First-principles data

## PtAl$_{7}$ [R-3m]
PET-OMat-S (machine-learned potential) results
VRH shear modulus G: 21.72 GPa
Hill Young's modulus E$_{H}$: 60.00 GPa
C11: 103.9 GPa
C12: 65.83 GPa
C13: 73.23 GPa
C33: 136.7 GPa

## CoPdSi$_{4}$ [R-3m], on the lattice of CoNiSi4
GGA-PBE results
avg. NN distance r$_{NN}$: 2.266 Å
Pd-site bond length averaged over the 8 nearest neighbours: 2.396 Å

## Co$_{4}$In$_{3}$Al$_{7}$ [P6$_{3}$/mmc]
GGA-PBE results
maximum site-projected spin moment: 0.000 μ_B

## MgGeO3 [R32], -2.4% biaxial strain in the (0001) plane
GGA-PBEsol results
atomic volume: 9.4 A^3/atom
measured: unstrained MgGeO3 (C2/c): volume 10.88 Å³/atom (293 K, diffraction)

## Mg$_{2}$C$_{2}$O$_{3}$Se$_{3}$ [C2]
GGA-PBE results
atomic volume: 20.6 A^3/atom

## manganous iodide, two-dimensional crystal, +2% uniaxial strain along a shortest lattice vector, other dimensions held
GGA-PBE results
electron affinity χ: 4.07 eV

## NiIn$_{2}$O$_{4}$ [I4/mmm]
r2SCAN+rVV10 results
net magnetization: 0.24 μ_B/atom

## WMnZn [Ama2]
GGA-PBEsol results
density of electronic states g(E) within roughly 0.4 eV on either side of the Fermi level: 0.929 states/eV per atom

## HfO2 [Pca21]
RPBE results
computed direct band gap: 4.613 eV
measured: HfO2 (monoclinic, P21/c): smallest direct gap 5.61 eV (powder, 300 K, diffuse reflectance)

## CoZnO$_{2}$ [P3m1], P3m1 order with 17% unlike pairs
GGA-PBE results
atomic volume: 12.2 A^3/atom

## In$_{2}$Ga$_{3}$AlAs$_{6}$ [P1], +1.2% biaxial strain in the (001) plane
mBJ results
computed direct band gap: 1.073 eV

## Hf$_{2}$ZrSiO$_{8}$ [Pmm2], on the lattice of Hf2ZrTiO8
GGA-PBE results
computed E$_{gap}$: 1.27 eV

## CdHgSTe [P3m1]
PBE+D3(BJ) results
formation energy: -0.27 eV per atom

## ScMn2Sb2 [P-3m1], +1.2% biaxial strain in the (0001) plane
PW91 results
density of electronic states g(E) within roughly 0.2 eV on either side of the Fermi level: 0.814 states/eV per atom
maximum site-projected spin moment: 3.270 μ_B

## Ta$_{2}$TiVC$_{4}$ [Pmmm]
GGA-PBEsol results
formation energy: -0.69 eV per atom

## 4H-carborundum [P6$_{3}$mc]
PET-OMAD-S (machine-learned potential) results
formation energy: -0.27 eV per atom
measured: formation enthalpy -66.6 kJ/mol (4H)

## GaAsP2S6 [P21], on the lattice of GaAsP2Se6
rev-vdW-DF2 results
avg. NN distance r$_{NN}$: 2.149 Å
average first-shell bond length around the S site: 2.144 Å

## HfZrO4 [P-4m2]
MACE-MPA-0 (machine-learned potential) results
atomic volume: 11.5 A^3/atom

## Ti$_{4}$CN$_{3}$ [Pm-3m], +1% uniaxial strain along [110]
GFN1-xTB (tight binding) results
atomic volume: 9.4 A^3/atom

## Fe$_{2}$CoNi [P4mm]
revTPSS results
density of electronic states g(E) within roughly 0.4 eV on either side of the Fermi level: 0.957 states/eV per atom
near-E$_{F}$ spin polarization: -67.90 %
maximum site-projected spin moment: 2.744 μ_B

## MoAl$_{2}$ [Fm-3m]
GGA-PBEsol results
remark: without LO-TO splitting
highest Γ-point phonon frequency: 283 cm⁻¹

## MoCoSi [P-62m]
r2SCAN meta-GGA results
remark: doubtful: it includes the strain energy of another functional's geometry
formation energy: -0.35 eV per atom

## NdRh3C [Pm-3m], (001) plane strained biaxially by +1.5%
revPBE results
remark: 4f levels left out
computed E$_{gap}$: 0.00 eV

## chalcopyrite CGSe, +1.5% biaxial strain in the (001) plane
DFT-LDA results
lattice parameter a: 5.607 Å
c: 10.79 Å
crystal density: 5.702 g cm⁻³
avg. NN distance r$_{NN}$: 2.383 Å
minimum first-shell distance around Se: 2.368 Å
longest center-to-vertex distance in the Se coordination polyhedron: 2.428 Å
measured: unstrained CuGaSe2 (I-42d): a = 5.614 Å; unstrained CuGaSe2 (chalcopyrite, I-42d): density 5.56 g/cm³

## MgLi$_{2}$ [Fd-3m], +1% biaxial strain in the (001) plane
GGA-PBEsol results
atomic volume: 20.0 A^3/atom

## Si$_{2}$GeSn [P3m1]
PET-MAD-S 1.6 (machine-learned potential) results
formation energy: 0.12 eV per atom

## MgZn$_{3}$O$_{4}$ [P3m1], -1% uniaxial strain along [0001]
GGA-PBEsol results
remark: without LO-TO splitting
highest Γ-point phonon frequency: 585 cm⁻¹

## TaNbBi$_{2}$ [Cm]
GGA-PBEsol results
bulk elastic modulus: 125 GPa

## cubic barium metatitanate
GGA-PBEsol results
remark: doubtful
orientationally averaged effective hole mass (harmonic average): 1.089 m_0

## Ta$_{2}$HfN$_{3}$ [P-6]
MACE-MPA-0 (machine-learned potential) results
lowest Γ-point phonon frequency excluding acoustic modes (imaginary reported as negative): 62.26 cm⁻¹

## In$_{3}$GaN$_{4}$ [Cm], +2.4% biaxial strain in the (001) plane, other dimensions held
HSE06 hybrid DFT results
computed E$_{gap}$: 0.66 eV

## GaFeO$_{3}$ [R32], -1.2% biaxial strain in the (11-20) plane
GGA-PBE results
remark: not the ground state
lattice strain perpendicular to the (11-20) planes: 1.061 %